Simulation summary

monoclinic hafnium niobium oxide HfNbO4 in C2/m, #12 / r2SCAN meta-GGA (remark: doubtful: it includes the strain energy of another functional's geometry) / formation energy: -3.21 eV per atom
WReS4 in P-6m2, at 2 GPa / DFT-LDA / density of states within about 0.2 eV of the Fermi level: 0.562 states/eV per atom
tetragonal Ag3In2Sn intermetallic in P4/mmm, #123 / MACE-MPA-0 (machine-learned potential) / bulk modulus: 54 GPa
tetragonal SnPbSi2Ge4 in I-4, #82, +1% isotropic strain within the (001) plane / HSE06 hybrid DFT / theoretical smallest direct gap: 0.417 eV
trigonal BAl5N5P in P3m1, #156 / DFT-LDA / density: 3.225 g/cm³ / mean distance to the nearest neighbour: 1.840 Å / lattice constant a: 3.108 Å / lattice constant c: 15.18 Å / mean distance from the B site to its 4 nearest neighbours: 1.857 Å
Ba2ZrTiO6 in P4mm, -2% biaxial strain in the (001) plane / PET-OMAD-S (machine-learned potential) / volume: 13.4 Å³ per atom
monoclinic Y2GeSiO7 in Cm, #8, +1.5% [001] uniaxial strain / GGA-PBE / energy relative to the unstrained cell: 1.051 meV/atom / uniaxial stress, positive in tension: 1.685 GPa
trigonal chromium iron telluride CrFeTe2 in P-3m1, #164 / GGA-PBEsol / lattice constant a: 4.001 Å / lattice constant c: 5.329 Å / density: 8.161 g/cm³ / mean distance to the nearest neighbour: 2.623 Å
rock salt InAs in Fm-3m, #225 / GGA-PBEsol / density of states within about 0.2 eV of the Fermi level: 0.565 states/eV per atom / mean Fermi velocity: 8.501 10⁵ m/s / shear modulus (Hill average): 28.42 GPa / Young's modulus (Hill average): 75.39 GPa / elastic constant C11: 151.8 GPa / elastic constant C12: 32.50 GPa; vs lab value: InAs (F-43m): shear modulus 28 GPa, Young's modulus 74 GPa
rhombohedral potassium lithium tantalum oxide KLiTa2O6 in R3, #146 / r2SCAN meta-GGA / volume: 12.4 Å³ per atom
Ge3Si in P-3m1, +2% biaxial strain in the (11-20) plane / GGA-PBE / theoretical band gap: 0.00 eV
ε-Fe2N-type W2C / MACE-MPA-0 (machine-learned potential) / volume: 12.7 Å³ per atom
tetragonal cerium ruthenium silicide CeRu2Si2 in I4/mmm, #139, -1% isotropic strain within the (001) plane / GGA-PBE (remark: doubtful) / density of states within about 0.2 eV of the Fermi level: 1.068 states/eV per atom
LiZn in Pm-3m / r2SCAN meta-GGA / volume: 14.3 Å³ per atom; vs lab value: LiZn (Fd-3m): volume 15.14 Å³/atom (diffraction)
Cs2HgBiF6 in Fm-3m / PET-MAD-S 1.6 (machine-learned potential) / volume: 22.4 Å³ per atom
In2NCl, free-standing 2D crystal / GLLB-SC / hole mass (harmonic mean over directions): 0.249 m_e